When InGa2AlSb4 (R3m) (biaxially strained by +3% in the (0001) plane) is calculated with r2SCAN meta-GGA, the energy difference ΔE with respect to the unstrained lattice is 17.79 meV atom⁻¹ and the avg. in-plane stress (+ = tension) is 2.983 GPa.
When Si0.5Ge0.5 (diamond-type random alloy, Fd-3m) is measured, the highest zone-centre phonon is 490 cm⁻¹ (film, 300 K, Raman scattering). We ran GGA-PBEsol on SiGe (Fm-3m) (remark: without LO-TO splitting) and found that its highest optical phonon frequency at Γ is 209 cm-1.